Q: What does DFT (PBEsol) give for Mg4Se3S (Pm-3m)?
A: The highest zone-centre vibration of the computed cell is 345.6 cm⁻¹ and the energy of mixing from MgS and MgSe in the Fm-3m structure is 15.83 meV/atom.

Task: estimate the DFT (r2SCAN) result for Cs₂HOCl (P2₁/m, #11) (remark: doubtful).
Answer: hole mass (harmonic mean over directions) 4.302 m_e

Q: What does LAK give for SrLi₂Al₃ (P6/mmm, #191)?
A: The formation energy is -0.2 eV per atom.

Q: What does DFT (r2SCAN) give for MgCdZnWO₆ (R3, #146) (remark: without LO-TO splitting)?
A: The highest zone-center phonon is 826 cm⁻¹.

Q: What does DFT-LDA give for Ti₃WNi₂ (P4/mmm, #123) (remark: doubtful: it includes the strain energy of another functional's geometry)?
A: The formation energy is -0.3 eV per atom.

Q: What does MACE-MPA-0 (machine-learned potential) give for InAl₂NP₂ (I-4m2, #119)?
A: The bulk modulus is 104 GPa.

Q: What does hybrid DFT (HSE06) give for TiNbB₄ (Pmmm, #47) (1 + 1 superlattice)?
A: The calculated band gap is 0.0 eV.

Q: What does DFT (PBEsol) give for Sn5Se4Te (Immm) (remark: without LO-TO splitting)?
A: The highest zone-center phonon is 146 cm⁻¹.

Q: What does DFT-LDA give for Cs₂SnBr₃ClI₂ (Fmm2, #42)?
A: The formation energy is -1.5 eV per atom.

Q: What does DFT (r2SCAN) give for YAgO₂ (P2/m, #10) (remark: without LO-TO splitting)?
A: The highest zone-center phonon is 561 cm⁻¹.

Task: estimate the DFT (r2SCAN) result for Hg₆SSe₄Te (P3m1, #156) (remark: without LO-TO splitting).
Answer: highest zone-center phonon 245 cm⁻¹

Task: estimate the HSE06+D3(BJ) result for ZnCdN₄F₄ (C2/m, #12).
Answer: formation energy -1.4 eV per atom

Task: estimate the AM05 result for Na₂MgSnSe₄ (I-4, #82) (at 0.5 GPa).
Answer: volume 29 Å³ per atom

Task: estimate the DFT (PBEsol) result for TaCu₃ (P-6m2, #187) (remark: without LO-TO splitting).
Answer: highest zone-center phonon 246 cm⁻¹

Task: estimate the DFT (r2SCAN) result for R-Nb₂O₅ (-3% uniaxial strain along [001]).
Answer: volume 14 Å³ per atom
Experimentally, unstrained Nb2O5 (C2/m) has a volume of 14.64 Å³/atom (diffraction).

Q: What does rVV10+SOC give for Pb₂ZnS₃ (Immm, #71)?
A: The formation energy is -0.5 eV per atom.

Q: What does r2SCAN+SOC give for TiTaNb₂N₄ (P4mm, #99)?
A: The formation energy is -1.3 eV per atom.

Task: estimate the PBEsol+D3(BJ) result for SrMgO₂ (P4/nmm, #129).
Answer: volume 13 Å³ per atom

Q: What does DFT-LDA give for InNbS₄ (P2/c, #13)?
A: The formation energy is -0.7 eV per atom.

Q: What does DFT (PBEsol) give for ordered Hg₀.₄Zn₀.₆S (R3m, #160)?
A: The electron effective mass is 0.07 electron masses.

Task: estimate the PET-MAD-S 1.6 (machine-learned potential) result for SrNa₆F₈ (R-3, #148).
Answer: formation energy -3.1 eV per atom

Q: What does DFT (r2SCAN) give for CaNiF₆ (R-3, #148) (+4.5% uniaxial strain along [1-100], other dimensions held)?
A: The calculated smallest direct gap is 2.351 eV.

Q: What does HSE06+D3(BJ) give for white P (P-1, #2) (at 0.5 GPa)?
A: The calculated band gap is 3.1 eV.
In experiments on P (fibrous red phosphorus, P-1) at ambient pressure, the band gap is 1.9 eV.

Q: What does PET-OMAD-S (machine-learned potential) give for half-Heusler TiCoSb (F-43m) (+0.8% biaxial strain in the (001) plane)?
A: The volume is 17 Å³ per atom.